ordered In0.6Ga0.4P (100) surface [I-4m2], thickness t = 8.2 Å
functional: PBE+D3
electron affinity: 3.97 eV

sphalerite zinc telluride (110) surface, thickness t = 10.9 Å
functional: PBE
electron affinity: 3.59 eV
experimental value: ZnTe (cubic, F-43m): electron affinity = 3.5 eV

ZnSn3O4 [Pmm2], two-dimensional (2D) nanosheet, 2 monolayers
functional: LAK
remark: doubtful
electron affinity: 2.73 eV

indium monotelluride [R3m], two-dimensional (2D) nanosheet, 1L
functional: HSE06@PBE
electron affinity: 3.57 eV

boron nitride [P-6m2], two-dimensional (2D) nanosheet, 2 monolayers
functional: HSE06@PBE
remark: doubtful
electron affinity: 0.96 eV
experimental value: BN (cubic, F-43m): electron affinity = -0.3 eV

AlInO3 (100) surface [C2/m], thickness t = 19.2 Å
functional: PBE
electron affinity: 4.22 eV

ordered In0.5Ga0.5S (100) surface [Pmn2_1], thickness t = 9.4 Å
functional: HSE06@PBE
electron affinity: 4.25 eV

monoclinic indium monoselenide, two-dimensional (2D) nanosheet, 1L
functional: PBE+D3
electron affinity: 3.73 eV
experimental value: InSe (layered, R3m): electron affinity = 4.45 eV (few layers)

MnLi2O2F (010) surface [Cc], thickness t = 13.1 Å
functional: PBEsol
electron affinity: 3.76 eV

zinc-blende gallium arsenide (110) surface [F-43m], thickness t = 6.0 Å
functional: PBEsol
electron affinity: 4.86 eV
experimental value: electron affinity = 4.07 eV (single crystal, (110) face, photoelectric threshold minus gap)

γ-TaNO (001) surface, thickness t = 12.8 Å
functional: PBEsol
electron affinity: 4.47 eV

GeSiO4 [I41md], (110) surface, 6.5 Å film
functional: PBEsol
electron affinity: 5.51 eV

monoclinic hafnium oxide (001) surface [P2_1/c], thickness t = 10.5 Å
functional: HSE06
remark: doubtful: a label or description may not fit the structure that was computed
electron affinity: 2.44 eV
experimental value: HfO2 (phase not stated): electron affinity = 2.7 eV

tungsten trisulfide [P4/ncc], two-dimensional (2D) nanosheet, 3 monolayers
functional: r²SCAN+D3(BJ)
electron affinity: 4.77 eV

ordered Zn0.5Hg0.5Te (11-20) surface [R3m], thickness t = 6.8 Å
functional: r²SCAN+rVV10
electron affinity: 3.88 eV

CdHgSSe [R3m], (11-20) surface, 4.2 Å film
functional: LDA
electron affinity: 4.27 eV

GaInNAs (11-20) surface [R3m], thickness t = 7.4 Å
functional: PBE+D3
electron affinity: 4.29 eV

α-quartz SiO2 [P3121], (0001) surface, 9.1 Å film
functional: HSEsol
electron affinity: 4.35 eV
experimental value: SiO2 (amorphous): electron affinity = 0.9 eV (300 K, approximate)

AlIn2P2As (11-20) surface [P3m1], thickness t = 8.3 Å
functional: HSE06@PBE
electron affinity: 3.69 eV

Si3Ge2Sn (11-20) surface [P3m1], H-capped slab of thickness 4.1 Å
functional: PBE
electron affinity: 3.01 eV

claudetite I (arsenic trioxide), two-dimensional (2D) nanosheet, 1L
functional: HSE06@PBE
electron affinity: 1.43 eV

tungsten sulfoselenide [C2/m], two-dimensional (2D) nanosheet, 3 monolayers
functional: LDA
electron affinity: 4.18 eV

ordered InSe0.5S0.5, two-dimensional (2D) nanosheet
functional: HSEsol
remark: doubtful
electron affinity: 4.52 eV

boron arsenide [P3m1], two-dimensional (2D) nanosheet, 4 monolayers
functional: PW91
remark: doubtful
electron affinity: 4.30 eV

HgZnSeTe (11-20) surface [R3m], thickness t = 4.4 Å
functional: PBE
electron affinity: 3.76 eV

sodium niobate (11-20) surface [R3c], thickness t = 8.2 Å
functional: PBEsol
electron affinity: 4.07 eV

α-SnS [Pnma], (010) surface, 10.1 Å film
functional: HSE06
electron affinity: 4.06 eV
experimental value: SnS (Pnma): electron affinity = 3.65 eV (single crystal, 300 K, XPS and IPES)

ordered Sc0.5In0.5N (11-20) surface [P3m1], thickness t = 3.6 Å
functional: r2SCAN
electron affinity: 2.77 eV

indium(I) chloride (001) surface [Cmcm], thickness t = 15.8 Å
functional: r2SCAN
electron affinity: 3.26 eV

theta-alumina (100) surface, thickness t = 5.8 Å
functional: r2SCAN
electron affinity: 2.14 eV
experimental value: Al2O3 (phase not stated): electron affinity = 1.35 eV

InSb, (110) film, about 9 Å thick
functional: r2SCAN
electron affinity: 3.85 eV

MoWS2Se2 [Cm], two-dimensional (2D) nanosheet, 3 monolayers
functional: HSE06@PBE
remark: doubtful
electron affinity: 3.54 eV